Simulation summary

- GeSi2 (Imma), -3% biaxial strain in the (001) plane, other dimensions held: HLE17 calculated band gap 1.02 eV
- Hf$_2$RuCu (Fm-3m), ε = +1.6% along [110], all other strain components zero: WC density of states within about 0.2 eV of the Fermi level 0.759 states/eV per atom, mean Fermi velocity 3.693 10⁵ m/s
- LuO$_3$ (Cmcm), +2% (001) biaxial strain: DFT (r2SCAN) lattice constant a 3.935 Å, lattice constant b 13.24 Å, lattice constant c 3.541 Å, density 8.028 g/cm³, mean distance to the nearest neighbour 1.756 Å, shortest distance from Lu to its first shell of neighbours 2.185 Å
- Fe$_6$GaGe (P4/mmm): DFT (PBEsol) lowest optical phonon at the zone centre (negative if imaginary) 151.3 cm⁻¹
- V$_2$O$_5$ (P-1): mBEEF calculated band gap 2.06 eV [expt.: V2O5 (Pmmn): band gap 2.06 eV (powder, diffuse reflectance)]
- TiNb$_2$CN$_2$ (I4mm): LDA (VWN) density of states within about 0.2 eV of the Fermi level 0.392 states/eV per atom
- cubic inverse perovskite Ca$_3$GeO: DFT (PBEsol) volume 20.4 Å³/atom [expt.: volume 21.14 Å³/atom (diffraction)]
- CaMg$_2$Ag$_2$ (I4/mmm), +1% (100) biaxial strain: PET-OMat-S (machine-learned potential) (remark: without LO-TO splitting) highest zone-center phonon 262 cm-1
- Ta3W2N5 (P-6m2): SevenNet-0 (machine-learned potential) shear modulus (Hill average) 120.0 GPa, Young's modulus (Hill average) 320.8 GPa, elastic constant C11 467.8 GPa, elastic constant C12 248.0 GPa, elastic constant C13 195.3 GPa, elastic constant C33 777.3 GPa
- rhombohedral YOCl: DFT-LDA volume 18.0 Å³/atom [expt.: YOCl (P4/nmm): volume 16.75 Å³/atom (diffraction)]
- KNaTeBr6 (P312), +1% uniaxial strain along [11-20], other dimensions held: DFT (r2SCAN) mean distance to the nearest neighbour 2.820 Å, shortest distance from Br to its first shell of neighbours 2.729 Å, longest distance from Br to its first shell of neighbours 3.331 Å
- ZrHfNb$_2$N$_4$ (P3m1): DFT (r2SCAN) density of states within about 0.2 eV of the Fermi level 0.262 states/eV per atom
- NbCo2Cu (Fm-3m), -0.75% biaxial strain in the (001) plane: AM05 density of states within about 0.2 eV of the Fermi level 0.374 states/eV per atom, mean Fermi velocity 3.531 10⁵ m/s, energy relative to the unstrained cell 0.405 meV/atom, mean in-plane stress, positive in tension -0.296 GPa
- double perovskite NaLa$_2$TaO$_6$: hybrid DFT (HSE06) calculated band gap 5.69 eV
- Li$_2$Ba$_2$PAs (P-6m2): DFT (PBEsol) lowest optical phonon at the zone centre (negative if imaginary) 62.78 cm⁻¹
- MgSO$_4$ (F-43m): PET-OMAD-S (machine-learned potential) energy relative to the Cmcm structure 58.74 meV/atom
- Heusler FeCo2Ge (Fm-3m), +1.6% uniaxial strain along [111]: DFT (r2SCAN) magnetic moment 1.50 μB/atom [expt.: unstrained FeCo2Ge (Fm-3m): saturation moment per atom 1.427 μB (polycrystal, 1.8 K, VSM)]
- CoPt2Ni2 (I4mm): DFT (PBEsol) volume 12.4 Å³/atom
- RuGa2 (Fddd), +2.25% biaxial strain in the (001) plane: MACE-MPA-0 (machine-learned potential) energy relative to the unstrained cell 10.49 meV/atom, mean in-plane stress, positive in tension 4.969 GPa
- Ga2Al4P3As3 (P3m1): DFT (PBEsol) lowest optical phonon at the zone centre (negative if imaginary) 44.41 cm⁻¹, mean lattice thermal conductivity at 300 K 34.29 W/(m K), lattice thermal conductivity across the c axis at 300 K 40.07 W/(m K), mean lattice thermal conductivity at 300 K with a single isotope of each element 34.72 W/(m K)
- NbCo$_2$Ti (Fm-3m): hybrid DFT (HSE06) elastic constant C44 100.4 GPa, largest spin moment on one atom 1.824 μB, Poisson's ratio (Hill average) 0.281, longitudinal speed of sound in a polycrystal 6.118 km/s, transverse speed of sound in a polycrystal 3.378 km/s, elastic Debye temperature 461.9 K
- BaMn$_2$Bi$_2$ (I4/mmm), at a pressure of 1 GPa: DFT (PBEsol) magnetic moment 0.00 μB/atom
- Sc$_3$TiZn$_4$ (P4/mmm): DFT (r2SCAN) volume 17.6 Å³/atom
- LaScPt$_2$Ge$_2$ (P-3m1): SevenNet-l3i5 (machine-learned potential) elastic constant C44 23.16 GPa, Poisson's ratio (Hill average) 0.380, longitudinal speed of sound in a polycrystal 3.841 km/s, transverse speed of sound in a polycrystal 1.689 km/s, elastic Debye temperature 208.1 K